With r2SCAN+U, we obtain for tetragonal V2ReO6 in P4_2/mnm an E_form of -2.24 eV per atom. Calculations on hexagonal EuCuP in P6_3/mmc with r²SCAN yield a bulk modulus of 80 GPa. Calculations on monoclinic Li2Mo3F12 in P2_1/c with r2SCAN+U yield a magnetic moment per atom of 0.00 μ_B/atom. In the lab, KTaO3 (Pm-3m) shows a density of 6.97 g/cm³ (perovskite). Calculations on cubic potassium metatantalate with r2SCAN+rVV10 yield a density ρ of 7.05 g/cm^3, a ΔE vs. competing phases of -100 meV per atom and an E_coh per atom of 6.55 eV per atom. Calculations on tetragonal AgSrSeF in P4/nmm with r²SCAN yield an atomic volume of 20.2 Å3/atom. Calculations on monoclinic K2CoCrS4 in C2 with r²SCAN yield an E_form of -1.01 eV per atom. Calculations on cubic Mn2RhPt in Fm-3m (transition: Curie) with PBE linear response yield a Curie-Weiss temperature from linear response of -97 K. With r²SCAN, we obtain for tetragonal GaAlSb2 in P-4m2 an E_form of -0.25 eV per atom. With r²SCAN, we obtain for FePd3 in I4/mmm an atomic volume of 14.4 Å3/atom. With r²SCAN, we obtain for Ir2RuSi in Pnma an E_form of -0.30 eV per atom. With r²SCAN, we obtain for hexagonal Hf2NiP2 in P6_3/mmc a density ρ of 10.21 g/cm^3, a ΔE vs. competing phases of -21 meV per atom, an E_coh per atom of 6.12 eV per atom and a total DOS at the Fermi energy of 0.14 per eV per atom. Calculations on tetragonal NaGaF4 in I4_1/a with r2SCAN0 yield a computed energy band gap of 9.40 eV. As measured, K2AgAs (C2221) has a volume of 29.86 Å³/atom (diffraction). Calculations on K2AgAs in Cmcm with r²SCAN yield an atomic volume of 29.7 Å3/atom. Calculations on monoclinic Na2La2SnSe5 in Cm with r2SCAN+rVV10 yield a density ρ of 4.95 g/cm^3, a ΔE vs. competing phases of 22 meV per atom and an E_coh per atom of 4.45 eV per atom. Calculations on trigonal BaSr2As2 in P-3m1 (compare: mixture) with LDA against the same mixture yield a formation energy with respect to competing phases (LDA) of 21 meV per atom. With r2SCAN+rVV10, we obtain for orthorhombic Cs3Rb2Na3Br8 in Pmmm a magnetic moment per atom of 0.00 μ_B/atom. With r2SCAN+rVV10, we obtain for CoO(OH) in Pmn21 (no spin) an E_form of -1.29 eV per atom. Calculations on monoclinic Na4CrO2F3 in P2_1/m with r2SCAN+rVV10 yield a density ρ of 3.50 g/cm^3, a ΔE vs. competing phases of 69 meV per atom and an E_coh per atom of 4.32 eV per atom. With r2SCAN+rVV10, we obtain for orthorhombic RbK2AuSi4 in Pmmn a G of 14 GPa and an elastic modulus (E) of 35 GPa. Calculations on rhombohedral Li2RuNbO6 in R3 with r²SCAN yield an E_form of -2.11 eV per atom. Calculations on tetragonal FeNiPdPt in P4_2/mmc with r²SCAN yield a magnetic anisotropy field μ₀H_K calculated self-consistently with r²SCAN of -2.9 T, a self-consistent r2SCAN magnetic hardness parameter of 0.00, a theoretical limit of the maximum energy product (self-consistent r2SCAN) of 0 kJ/m³ and a magnetization μ_0M (r2SCAN) of 1.10 T. With DFT (HSE06), we obtain for 2H-AgFeO2 in P63/mmc a HSE06 starting-point band gap for G0W0 of 2.47 eV. Calculations on CsFeSnS3 in Fmmm with r2SCAN+rVV10 yield a magnetic moment per atom of 0.00 μ_B/atom. With r²SCAN, we obtain for orthorhombic Sc2AlGe2 in Immm an atomic volume of 18.5 Å3/atom. With r2SCAN+rVV10, we obtain for PdAl2S4 in I4/m an atomic volume of 20.2 Å3/atom. Experiment gives Sr2FeWO6 (P21/c) a volume of 12.57 Å³/atom (diffraction). Calculations on monoclinic SFWO with r2SCAN+U yield an atomic volume of 12.7 Å3/atom. With PBEsol+U+V, we obtain for rhombohedral Ba4CaTc3O12 in R-3m (element: Tc) a mean linear-response U of 4.79 eV, an average metal–ligand intersite Hubbard V from linear response of 1.19 eV and a d character of the VBM (PBEsol+U+V) of 33 %. Calculations on SrLaReC2 in Pnma with PBE yield an E_form of -0.08 eV per atom. Calculations on cubic LaAlF6 in Fm-3m with r2SCAN0 yield a magnetic moment per atom of 0.00 μ_B/atom. Calculations on CsNbI3 in P63/mmc with r2SCAN+rVV10 yield a density ρ of 5.24 g/cm^3, a ΔE vs. competing phases of 56 meV per atom and an E_coh per atom of 3.42 eV per atom. With r2SCAN+U fit to orders, we obtain for triclinic Cr3V16O18F2 in P-1 (transition: Curie) a TC^MFA (total-energy mapping) of 1007 K, a Curie–Weiss temperature ΘCW from exchange parameters fitted to magnetic orderings of -1753 K and a width of the magnon spectrum from mapping the energies of magnetic orders onto a spin model of 253 meV. Calculations on monoclinic LiVO3 (lithium metavanadate) in C2/c with r2SCAN+rVV10 yield an atomic volume of 10.0 Å3/atom.